First-principles data

| Compound | Symmetry | Case | experiment | Theory | Result |
|---|---|---|---|---|---|
| trigonal Sn3SSe5 | P3m1 | - | Sn3SSe5 (alloy, P-3m1): optical gap 1.41 eV (300 K, piezoreflectance) | LDA | calculated widest band gap in the vicinity of the Fermi level 0.351 eV; calculated ε(lowest unoccupied) − ε(highest occupied) 0.351 eV |
| orthorhombic MoW3S8 | Imm2 | vanadium on the tungsten site (site 1 of 2), on 1 of 6 sublattice sites | - | PBE+D3(BJ) | substitution energy E_sub -0.10 eV |
| 3R-WS2 | R3m | two-dimensional crystal, 2-layer | WS2 (R3m): optical gap 2.0 eV (nanostructure, 1 layer, 295 K, photoluminescence) | GLLB-SC | calculated band-gap energy 1.99 eV |
| PtCu5 | P-3m1 | Fe substituting for Cu (site 3 of 3), 20% Fe | - | r²SCAN | density of states N(E) averaged over approximately E_F ± 0.4 eV 0.756 states/eV per atom |
| rock-salt ZrC | Fm-3m | (110) slab, 5.0 Å thick film | - | PBE | density of states N(E) averaged over approximately E_F ± 0.2 eV 0.535 states/eV per atom |
| rhombohedral BiSbSe3 | R3m | two-dimensional crystal, 2-layer | - | MS2 | calculated minimum direct energy gap 0.493 eV |
| rock-salt LiCl | - | - | static permittivity 11.86 (293 K) | r²SCAN | static relative permittivity 12.2 |
| InGaZnO4 | R3m | F substituting for O (next to 1 Ga and 3 In), 1 in 16 | - | PBE | unit-cell parameter a 3.371 Å; unit-cell edge length c 26.55 Å; average distance from the impurity site to the 4 nearest atoms 2.315 Å; atomic volume change ΔΩ/Ω_0 2.134 % |
| monoclinic TaW2Mo | C2/c | (001) slab, 6.8 Å thick film | - | PET-OMat-S (machine-learned potential) | surface formation energy 2.96 J/m² |
| trigonal ScInAl2O6 | P-3m1 | neutral oxygen vacancy defect (site 1 of 3), cell size N_atoms = 30 | - | PBEsol | largest displacement magnitude among host-lattice atoms 0.086 Å |
| tetragonal K2MnV2O7 | P-42_1m | titanium on the vanadium site, on 1 of 4 sublattice sites | - | LDA | total magnetic moment per cell 9 μ_B; largest atomic spin magnetic moment 4.383 μ_B |
| rhombohedral IrAl3 | R-3m | (11-20) slab, 7.2 Å thick film | - | r²SCAN | work function 4.34 eV |